Simulation summary

Cd6S3Se2Te [P31m, No. 157], -3% [1-100] uniaxial strain / PBE0@PBE / calculated band-gap energy: 1.89 eV
Ga2B2N3P [Cm] / HSE06@PBE / calculated band-gap energy: 2.01 eV
K4ZnAsP [R3m, No. 160], +1.5% [11-20] uniaxial strain / MS2 / calculated band-gap energy: 1.15 eV
27R-carborundum, +1.5% [1-100] uniaxial strain / DFT (PBE) / calculated band-gap energy: 1.91 eV [experiment: unstrained SiC (4H, P63mc): band gap 3.25 eV (indirect)]
sphalerite zinc telluride, under 2 GPa / HSE06@PBE / calculated band-gap energy: 2.13 eV [experiment: ZnTe (F-43m) at ambient pressure: band gap 2.26 eV (298 K)]
CO2 [P6222] / HSE06@PBE / calculated band-gap energy: 8.64 eV
MgZn3O4 [Amm2], -3.6% biaxial strain in the (010) plane / DFT (PBEsol) / calculated band-gap energy: 1.16 eV [experiment: MgZn3O4 (alloy, P63mc): band gap 3.83 eV (film, optical absorption)]
W2Mo2SSe7 [Pm, No. 6] / r2SCAN+D3(BJ) / calculated band-gap energy: 0.99 eV
GeSiO4 [Cmmm, No. 65], under biaxial strain of +1% in the (001) plane / mBJ / calculated band-gap energy: 4.65 eV
wurtzite InP [P63mc], +2% uniaxial strain along [0001], other dimensions held / PBE+D3(BJ) / calculated band-gap energy: 0.46 eV [experiment: InP (P63mc): band gap 1.42 eV (nanostructure, 300 K, photoluminescence)]
cubic caesium lead fluoride [Pm-3m, No. 221], +1% [111] uniaxial strain, lateral dimensions fixed / HSE06@PBE / calculated band-gap energy: 3.36 eV
PbCdSe2 [R3m, No. 160] / GLLB-SC / calculated band-gap energy: 2.07 eV
CaPbTe2 [P4/mmm, No. 123], under biaxial strain of +2.4% in the (001) plane / TPSS / calculated band-gap energy: 0.99 eV
NaLi2F3 [P2/m, No. 10], biaxially strained by +1% in the (010) plane, cell otherwise fixed / DFT (PBEsol) / calculated band-gap energy: 7.34 eV
In2SiGeO7 [Cm, No. 8] / DFT (PBE) / calculated band-gap energy: 2.57 eV
GeSi2O6 [C222, No. 21], +3% [001] uniaxial strain, lateral dimensions fixed / DFT (PBE) / calculated band-gap energy: 4.58 eV
Pb2TiSnO6 [Fm-3m] / PBE0 / calculated band-gap energy: 4.88 eV
W4S3Se4Te [P3m1, No. 156] / LDA (VWN) / calculated band-gap energy: 0.51 eV
Hf2ZrTiO8 [P2/m, No. 10], +1.5% [001] uniaxial strain / hybrid DFT (HSE06) / calculated band-gap energy: 3.90 eV
TaP (tantalum monophosphide) [I41md, No. 109] / HSE03 / calculated band-gap energy: 0.00 eV [experiment: band gap 0 eV (metallic, no gap)]
Ge2Sb2Te5 (GST225) [P1, No. 1], P1-type order, 50% pairs of dissimilar atoms / DFT (r2SCAN) / calculated band-gap energy: 0.45 eV [experiment: Ge2Sb2Te5 (hexagonal, P-3m1): optical gap 0.5 eV]
Tc2Al [I4/mmm], -1.5% uniaxial strain along [001] / DFT (PBE) / calculated band-gap energy: 0.00 eV
In4AsSb3 [P-4m2] / hybrid DFT (HSE06) / calculated band-gap energy: 0.00 eV
Ti2W2Cu [Cm, No. 8], +1% [010] uniaxial strain / DFT (LDA) / calculated band-gap energy: 0.00 eV